With HSE, we obtain for Sn2SF2 in I4/mmm a computed Eg (direct) of 0.58 eV.
With HSE, we obtain for CuGa3As2Te2 in P-4m2 a computed Eg (direct) of 0.93 eV and a computed Eg^SOC of 0.76 eV.
With HSE, we obtain for the aluminum vanadium oxide AlVO4 in C2/m a computed Eg (direct) of 3.92 eV.
Measurements on TlCl (CsCl structure, Pm-3m) find a smallest direct gap of 3.41 eV (4.2 K, X6+ to X6-). Measurements on TlCl (cubic, Pm-3m) find a band gap of 3.2 eV. Calculations on the thallium chloride TlCl in I4_1/amd with HSE yield a computed Eg (direct) of 3.10 eV and a computed Eg^SOC of 2.81 eV.
Calculations on GeSi5C6 in P3m1 with r2SCAN+rVV10 yield a computed Eg (direct) of 3.49 eV.
Calculations on ZnBeSe2 in Pca21 with r²SCAN yield a computed Eg (direct) of 3.14 eV and a computed Eg^SOC of 3.01 eV.
With HSE, we obtain for the strontium tin oxide Sr3Sn2O7 in Cmcm a computed Eg (direct) of 4.21 eV and a computed Eg^SOC of 4.09 eV.
With HSE, we obtain for (CH4)8(CS2) in C2 a computed Eg (direct) of 4.55 eV.
Measurements on GeS (Pnma) find a smallest direct gap of 1.6 eV (single crystal, room-temperature absorption). Calculations on orthorhombic GeS in Pnma with r2SCAN+rVV10 yield a computed Eg (direct) of 1.23 eV.
With HSE, we obtain for the niobium vanadium oxide Nb3VO10 in C2/c a computed Eg (direct) of 3.59 eV.
Calculations on Pt2P8IF23 in Cm with HSE06+D3 yield a computed Eg (direct) of 4.58 eV and a density of 3.26 g/cm^3.
With HSE, we obtain for SiBAsO6 in P1 a computed Eg (direct) of 6.25 eV.
Calculations on the cesium indium antimonide Cs3InSb2 in Ibam with HSE yield a computed Eg (direct) of 1.26 eV and a computed Eg^SOC of 1.16 eV.
Calculations on the potassium lithium phosphide KLi2P in Pmmn with HSE yield a computed Eg (direct) of 1.69 eV.
With HSE, we obtain for Sr7GeN6 in Pbcn a computed Eg (direct) of 2.17 eV.
With HSE, we obtain for KInSe in Cmcm a computed Eg (direct) of 0.64 eV and a computed Eg^SOC of 0.58 eV.
With HSE06+D3, we obtain for the cadmium tin sulfide Cd2Sn3S8 in R-3m a computed Eg (direct) of 1.66 eV, a computed Eg^SOC of 1.66 eV, a density of 4.79 g/cm^3 and a formation energy with respect to competing phases of 74 meV atom⁻¹.
With HSE06+D3, we obtain for Cs4AgAlGe2Se8 in C2 a computed Eg (direct) of 2.44 eV, a computed Eg^SOC of 2.35 eV, a density of 5.03 g/cm^3 and a formation energy with respect to competing phases of 38 meV atom⁻¹.
Calculations on the radium bismuth telluride RaBi2Te4 in Pnma with HSE yield a computed Eg (direct) of 1.44 eV and a computed Eg^SOC of 0.46 eV.
With HSE, we obtain for the potassium zinc hydride K2ZnH4 in Pnma a computed Eg (direct) of 5.31 eV.
Calculations on ZnSiF6 in R-3 with HSE yield a computed Eg (direct) of 8.85 eV.
With HSE, we obtain for the titanium ruthenium tin germanide Ti2Ru4SnGe in I4_1/amd a computed Eg (direct) of 0.72 eV and a computed Eg^SOC of 0.71 eV.
Calculations on schiavinatoite (NbBO4) with HSE yield a computed Eg (direct) of 4.27 eV.
With HSE, we obtain for the copper scandium gallium oxide Cu2ScGaO4 in C2/c a computed Eg (direct) of 3.33 eV, a density of 5.34 g/cm^3 and a formation energy with respect to competing phases of 29 meV atom⁻¹.
As measured, GaSb0.5As0.5 (alloy, F-43m) has a band gap of 0.81 eV. With HSE, we obtain for ordered GaSb0.5As0.5 in Pna2_1 a computed Eg (direct) of 1.07 eV and a computed Eg^SOC of 0.89 eV.
Calculations on the lanthanum yttrium aluminum oxide LaYAl2O6 in Pbcm with HSE yield a computed Eg (direct) of 6.28 eV.
With HSE, we obtain for the cesium magnesium zinc arsenide Cs10Mg7Zn3As10 in C222 a computed Eg (direct) of 1.57 eV and a computed Eg^SOC of 1.41 eV.
With r2SCAN+rVV10, we obtain for InAsO4 in Pnma a computed Eg (direct) of 3.05 eV.
Calculations on Zn2As2O7 in Fdd2 with r²SCAN yield a computed Eg (direct) of 3.07 eV.
With r²SCAN, we obtain for K8Tl3Ta2O6F9 in I4mm a computed Eg (direct) of 3.28 eV.
Calculations on Cs5RbPtTe2 in Pm with HSE yield a computed Eg (direct) of 2.84 eV.
Calculations on the lithium magnesium tin phosphide Li2Mg3SnP4 in I-42m with HSEsol yield a computed Eg (direct) of 2.19 eV, a computed Eg^SOC of 2.17 eV, a density of 2.65 g/cm^3 and a formation energy with respect to competing phases of 31 meV atom⁻¹.